Calculated properties

## TaPt3 (Pm-3m)
DFT (LDA) results
volume: 15 Å³/atom
experimental value: TaPt3 (Pmmn): volume 15.39 Å³/atom (diffraction)

## trigonal silver(I) dicyanamide
DFT (r2SCAN) results
lowest optical phonon at the zone centre (negative if imaginary): 10.94 cm⁻¹
mean electronic relative permittivity: 3.618
long-wavelength refractive index (mean over directions): 1.902
birefringence (extraordinary less ordinary index): 0.632